1. orthorhombic ZnGeN2 (Pna21): DFT-HSE06 ΔHf -0.26 eV atom⁻¹
2. cubic perovskite BaZrO₃: PET-OMat (a learned potential that was trained on PBE), at its own relaxed structure and not DFT's ΔHf -3.28 eV atom⁻¹; vs experiment: formation enthalpy = -1780 kJ/mol (298 K, Barin's thermochemical tables)
3. cementite-type Pd₃Si: optB86b-vdW ΔHf -0.59 eV atom⁻¹; vs experiment: formation enthalpy = -252.3 kJ/mol
4. Pb3(B3O7)(NO3) (Pnma): PBE0 ΔHf -1.64 eV atom⁻¹
5. K2WO4 (C2/m): optB86b-vdW ΔHf -2.34 eV atom⁻¹; vs experiment: formation enthalpy = -1581.6 kJ/mol (monoclinic, 298 K)
6. TaPt3 (P21/m): r²SCAN-L ΔHf -0.70 eV atom⁻¹
7. defect stannite HgIn₂Te₄: DFT (LDA) ΔHf -0.25 eV atom⁻¹
8. baghdadite (Ca₃ZrSi₂O₉): DFT-HSE06 ΔHf -3.25 eV atom⁻¹
9. W₁₀O₂₉ (tungsten oxide) (P2/m, no. 10): HSE06+D3 ΔHf -2.02 eV atom⁻¹; vs experiment: formation enthalpy = -16200 kJ/mol for W20O58 (monoclinic)
10. yellow-phase CsSnI₃: r²SCAN+rVV10, corrected for spin-orbit coupling ΔHf -1.05 eV atom⁻¹
11. rhombohedral CsGeCl3 (R3m): DFT-r2SCAN ΔHf -1.53 eV atom⁻¹
12. MnP-type PtGe (Pnma): optB88-vdW ΔHf -0.44 eV atom⁻¹; vs experiment: formation enthalpy = -91 kJ/mol, or -0.47 eV per atom (by direct synthesis calorimetry)
13. MoF₅ (molybdenum fluoride) (C2/m, no. 12): r²SCANh ΔHf -2.70 eV atom⁻¹; vs experiment: formation enthalpy = -1387 kJ/mol, or -2.396 eV/atom (alkaline hydrolysis calorimetry)
14. NaCl-type YS: SCAN ΔHf -2.26 eV atom⁻¹
15. CoB (Pnma): revPBE+D3 ΔHf -0.48 eV atom⁻¹
16. cubic Cs₂AgInCl₆: DFT-PBE ΔHf -1.42 eV atom⁻¹
17. K₃Mo₁₀O₃₀ (potassium molybdenum oxide) (C2/m, no. 12): vdW-DF2 ΔHf -2.33 eV atom⁻¹
18. Sb2O3 (Fd-3m): r²SCAN+rVV10, corrected for spin-orbit coupling ΔHf -1.43 eV atom⁻¹; vs experiment: formation enthalpy = -344.3 kcal/mol for Sb4O6 (senarmontite, 298 K)
19. LiSrBO₃ (P2₁/c, no. 14): optB86b-vdW ΔHf -2.81 eV atom⁻¹
20. perite PbBiO₂Cl: r²SCAN0 ΔHf -1.37 eV atom⁻¹
21. Pb₂MnO₄ (lead manganese oxide) (P4̄2₁c, no. 114): DFT-PBE ΔHf -1.38 eV atom⁻¹
22. rutile NiF₂ (P4₂/mnm, no. 136): revPBE ΔHf -1.63 eV atom⁻¹; vs experiment: formation enthalpy = -651.5 kJ/mol (298 K)
23. LiGaO₂ (lithium gallium oxide) (Pna2₁, no. 33): r²SCANh ΔHf -2.24 eV atom⁻¹
24. TeI₄ (I4₁/amd, no. 141): rev-vdW-DF2 ΔHf -0.10 eV atom⁻¹; vs experiment: TeI4 (phase not stated): formation enthalpy = -42.16 kJ/mol (298.15 K, e.m.f.)
25. LiCaAlF6 (P-31c): rev-vdW-DF2 ΔHf -3.72 eV atom⁻¹
26. hP12-WB₂ (P6₃/mmc, no. 194): BEEF-vdW ΔHf -0.33 eV atom⁻¹
27. Cs₂CdSn₃Se₈ (cesium cadmium tin selenide) (P2₁2₁2₁, no. 19): r²SCANh ΔHf -0.82 eV atom⁻¹
28. CsCuS₆ (cesium copper sulfide) (P1̄, no. 2): r²SCAN+D3 ΔHf -0.41 eV atom⁻¹
29. Zr₂Ga intermetallic (I4/mcm, no. 140): revPBE ΔHf -0.46 eV atom⁻¹; vs experiment: formation enthalpy = -160.2 kJ/mol, or -0.5535 eV/atom (powder, high-temperature direct synthesis calorimetry)
30. FeGa₃ intermetallic (P4₂/mnm, no. 136): vdW-DF3-opt2 ΔHf -0.23 eV atom⁻¹; vs experiment: formation enthalpy = -99.2 kJ/mol, or -0.257 eV/atom (powder, 298 K, direct synthesis calorimetry)
31. CaI₂ (calcium iodide) (P3̄m1, no. 164): r²SCAN+rVV10, corrected for spin-orbit coupling ΔHf -1.83 eV atom⁻¹; vs experiment: formation enthalpy = -128.3 kcal/mol (298 K)
32. 1T-TiTe₂ (P3̄m1, no. 164): r²SCAN-L ΔHf -0.80 eV atom⁻¹; vs experiment: formation enthalpy = -50.9 kcal/mol